| compound | symmetry | functional | polycrystalline longitudinal elastic wave velocity vl [km/s] | transverse wave speed cT in a polycrystalline solid [km/s] | θD from the mean sound velocity [K] | experiment |
|---|---|---|---|---|---|---|
| cubic barium zirconate | No. 221 | WC | 6.870 | 4.017 | 541.4 | Debye temperature 544 K (from elastic constants, ultrasonic pulse echo) |